Simulation summary

1. CaLaCrVO₆ (Pc): r2SCAN+U formation energy -3.06 eV per atom
2. BaSi₂O₂N₂ (Pbcn): DFT-r2SCAN formation energy -2.29 eV per atom
3. Ti₂VO₅ (C2/c): r2SCAN+U formation energy -3.04 eV per atom
4. Ba₅La₃Se₈ (R3̄m): DFT-r2SCAN formation energy -2.30 eV per atom
5. HfCoGa₂ (I4mm): DFT-r2SCAN formation energy -0.48 eV per atom
6. ScNi4Au (F-43m): DFT-r2SCAN formation energy -0.37 eV per atom
7. C6H8N10 (P21/c): r2SCAN+D4 formation energy -0.15 eV per atom
8. Ti₆SiN₄ (P6₃/mmc): DFT-r2SCAN formation energy -1.55 eV per atom
9. MnFeCo₂ (Fm3̄m): DFT-r2SCAN formation energy -0.20 eV per atom
10. calcium selenate (CaSeO₄) (Pnma): DFT-r2SCAN formation energy -1.79 eV per atom [measured: CaSeO4 (phase not stated): formation enthalpy -1120 kJ/mol]
11. AgZn2GaS4 (Pmn21): DFT-r2SCAN formation energy -0.80 eV per atom
12. Ge₂Sb₂Se₅ (P3̄m1): r2SCAN+rVV10 formation energy -0.23 eV per atom
13. Fe2Ni (Cmcm): DFT-r2SCAN formation energy -0.04 eV per atom
14. Mg₂GaSbN₄ (Pc): DFT-r2SCAN formation energy -0.58 eV per atom
15. naquite (iron monosilicide): DFT-r2SCAN formation energy -0.28 eV per atom [measured: formation enthalpy -80.3 kJ/mol, or -0.416 eV/atom (298 K)]
16. Ba₂SrO₃ (P3̄m1): r2SCAN+rVV10 formation energy -2.88 eV per atom
17. Cu₃Se₂ (P4̄2₁m): DFT-r2SCAN formation energy -0.19 eV per atom [measured: formation enthalpy -94.6 kJ/mol (powder, 298.15 K, EMF)]
18. Ca₂ZrTiGe₂O₁₀ (P1̄): DFT-r2SCAN formation energy -2.92 eV per atom
19. Sr₂YSbO₆ (P2₁/c): DFT-r2SCAN formation energy -2.94 eV per atom
20. alpha-hexaboron monoxide: DFT-r2SCAN formation energy -0.75 eV per atom
21. LaCuGa₃ (I4mm): DFT-r2SCAN formation energy -0.61 eV per atom
22. Cs₂LiSbCl₆ (Fm3̄m): DFT-r2SCAN formation energy -1.79 eV per atom
23. Y3PSe2 (Immm): DFT-r2SCAN formation energy -2.04 eV per atom
24. LiTb₃Al₂ (P3̄m1): DFT-r2SCAN formation energy -0.33 eV per atom